| Formula | Space group | System | Method | Remark | Result | measured |
|---|---|---|---|---|---|---|
| perovskite KMgF3 | - | - | B3LYP | - | static dielectric constant ε0 6.8 | static permittivity 5.98 |
| strontianite (SrCO3) | - | - | r²SCAN0 | - | formation enthalpy -2.49 eV/atom | formation enthalpy -1168 kJ/mol, or -2.4215 eV/atom (298 K) |
| tetragonal FeTe | P4/nmm | - | rev-vdW-DF2 | - | a-axis lattice constant 3.618 angstrom; c 6.479 angstrom | a = 3.821, c = 6.269 Å (tetragonal) |
| rhombohedral V2O3 | - | - | DFT-r2SCAN | - | mean atomic volume 10.0 Å³ per atom | volume 9.88 Å³/atom (diffraction) |
| LaIn3 | Pm-3m | - | r²SCAN0 | - | Debye temperature 242 K | Debye temperature 170 K (AuCu3 type, calorimetric, specific heat) |
| orthorhombic I | - | - | HSE06+D3 | of the electrons alone, at long wavelengths | RI 2.91; optical anisotropy Δn 1.98 | refractive index 3.34 (at 1800 nm) |
| Ba2ZnWO6 | Fm-3m | - | vdW-DF2 | - | formation enthalpy -2.77 eV/atom | - |
| perovskite KCuF3 | I4/mcm, No. 140 | - | DFT (LDA) | without LO-TO splitting | highest Γ-point phonon frequency 483 1/cm | - |
| YGa2 | P6/mmm | - | BEEF-vdW, with its ensemble's spread | - | formation enthalpy -0.62 eV/atom | formation enthalpy -204.3 kJ/mol (powder, high-temperature direct synthesis calorimetry) |
| hcp Tb | - | - | DFT-PBEsol | 4f moments left out | spin contribution to the Tb magnetic moment 0.00 μ_B | ordered moment 9.5 μB (hcp, for Tb, neutron diffraction) |
| β-LiGaO2 | - | - | vdW-DF3-opt2 | - | bulk modulus B 91 GPa | - |
| gamma-CuI | - | - | BLYP | - | ε∞ 6.11 | electronic permittivity 5.5 (optical dielectric constant) |
| B2 LuIr | Pm-3m, No. 221 | - | revPBE+D3 | - | spin contribution to the Ir magnetic moment 0.00 μ_B | - |
| NaYTe4O10 | P42/nbc | on the r2SCAN structure | DD-RSH-CAM with spin-orbit coupling | - | calculated VBM–CBM gap 5.85 eV | - |
| FeOCl | Pmmn, No. 59 | - | r²SCAN+D4 | - | spin contribution to the Fe magnetic moment 3.73 μ_B | - |
| RbPb2Cl5 | P21/c, No. 14 | - | r²SCAN, corrected for spin-orbit coupling | - | formation enthalpy -1.56 eV/atom | - |
| delafossite LaCuO2 | - | - | vdW-DF-cx | - | formation enthalpy -2.36 eV/atom | - |
| C15 YIr2 | - | - | DFT-r2SCAN | - | a-axis lattice constant 7.539 angstrom | a = 7.5 Å (diffraction) |
| Ni | Fm-3m | - | r²SCAN+D4 | - | bulk modulus B 226 GPa | bulk modulus 186 GPa (isothermal) |
| Nb2SnC MAX phase | - | - | DFT-PBEsol | - | elastic stiffness c33 275 GPa; elastic stiffness c44 108 GPa; elastic stiffness c66 86.1 GPa | - |
| Pd3P2S8 | P-3m1 | - | AM05 | - | calculated VBM–CBM gap 1.67 eV | optical gap 2.2 eV (trigonal, approximate) |
| orthorhombic GeS | Pnma | on the r2SCAN+rVV10 structure | r²SCAN with spin-orbit coupling | - | calculated VBM–CBM gap 1.31 eV | band gap 1.65 eV (orthorhombic, direct) |
| K2CuGa3Se6 | C2/c, No. 15 | - | DFT-r2SCAN | - | mean atomic volume 26.4 Å³ per atom | volume 26.18 Å³/atom (293 K, diffraction) |
| K2Sn2S5 | C2/c | - | SCAN | - | formation enthalpy -0.89 eV/atom | - |